First-principles data

* Y$_{3}$Os [Pnma], axis convention c < a < b: r²SCAN a 7.396 Å, lattice parameter b 9.104 Å, cell length c 6.389 Å
* perovskite SrTiO3 with 3 Ba for Sr in 4 formula units, lowest arrangement found, (001) film at +2% biaxial strain, space group Pmm2, pseudocubic axes a ≤ b: LDA (remark: not checked against measurements; for one orientation of the dopants) a 4.003 Å, lattice parameter b 4.003 Å, unit-cell dimension c 3.863 Å, cell volume divided by the number of formula units 61.91 Å3, average cation–anion–cation bond angle between linked octahedra 172.1 degrees
* polar orthorhombic (Pca21) Hf0.5Zr0.5O2 with Ca on 6.25% of the cation sites and compensating vacancies on 3.12% of the O sites, (001) film at -2% biaxial strain, one quasi-random Hf15Zr15Ca2O62 cell: r²SCAN (remark: not checked against measurements) lattice constant a 5.167 Å, lattice constant b 4.955 Å, cell length c 5.187 Å
* Sc-doped wurtzite AlN (16.7% of cations replaced), dopants in full columns along [0001], σ = 0, Al$_{40}$Sc$_{8}$N$_{48}$ supercell: LDA lattice constant a 3.163 Å, cell length c 4.948 Å
* magnesium-doped wurtzite ZnO (50% of cation sites), (0001) film, biaxial strain ε = 0%, one quasi-random cation arrangement in a Zn$_{24}$Mg$_{24}$O$_{48}$ cell: r²SCAN (remark: not checked against measurements) lattice constant a 3.254 Å, cell length c 5.150 Å
* TiAl [P4/mmm], L10 structure: GGA-PBEsol a 3.955 Å, cell length c 4.040 Å
* indium-doped wurtzite Al$_{0.75}$Sc$_{0.25}$N (4.17% of cation sites), stress-free, Al$_{34}$Sc$_{12}$In$_{2}$N$_{48}$ SQS supercell, one configuration: r²SCAN (remark: not checked against measurements) lattice constant a 3.237 Å, cell length c 5.055 Å
* NaCl-type Ga$_{0.75}$Sc$_{0.25}$N with La substituting 8.33% of the cations, stress-free, Ga$_{32}$Sc$_{12}$La$_{4}$N$_{48}$ SQS supercell, one configuration: GGA-PBEsol (remark: not checked against measurements) lattice constant a 4.462 Å
* wurtzite GaN with In on 33.3% of the cation sites, (0001) film at +3% biaxial strain, one quasi-random Ga32In16N48 cell: LDA (remark: not checked against measurements) lattice constant a 3.366 Å, cell length c 5.216 Å
* wurtzite-structure GaN containing 16.7 at.% zinc and 16.7 at.% hafnium relative to total cations, stress-free, Ga$_{32}$Zn$_{8}$Hf$_{8}$N$_{48}$ SQS supercell, one configuration: LDA (remark: not checked against measurements) lattice constant a 3.230 Å, cell length c 5.172 Å
* TlSr2CaCu2O7 [P4/mmm]: r²SCAN a 3.735 Å, cell length c 12.136 Å [measured: a = 3.786, c = 12.104 Å (tetragonal)]
* rock salt Al0.67Sc0.33N with Be on 8.33% of the cation sites and O on 8.33% of the anion sites, stress-free, one quasi-random Al28Sc16Be4N44O4 cell: r²SCAN+rVV10 (remark: not checked against measurements) lattice constant a 4.211 Å
* NaCl-type AlN with Lu substituting 50% of the cations, stress-free, Al$_{24}$Lu$_{24}$N$_{48}$ SQS supercell, one configuration: r²SCAN+rVV10 (remark: not checked against measurements) lattice constant a 4.460 Å
* SrSn [Cmcm], axis convention c < a < b: RPBE a 5.162 Å, lattice parameter b 12.358 Å, cell length c 4.610 Å [measured: a = 5.045, b = 12.04, c = 4.494 Å (on the paper's own axes)]
* wurtzite-structure GaN containing 8.33 at.% zinc and 8.33 at.% hafnium relative to total cations, (0001) film, biaxial strain ε = 0%, one quasi-random cation arrangement in a Ga$_{40}$Zn$_{4}$Hf$_{4}$N$_{48}$ cell: GGA-PBEsol (remark: not checked against measurements) lattice constant a 3.224 Å, cell length c 5.200 Å
* WSi2 [I4/mmm], C11b structure: r²SCAN a 3.211 Å, cell length c 7.800 Å [measured: a = 3.21, c = 7.88 Å (tetragonal)]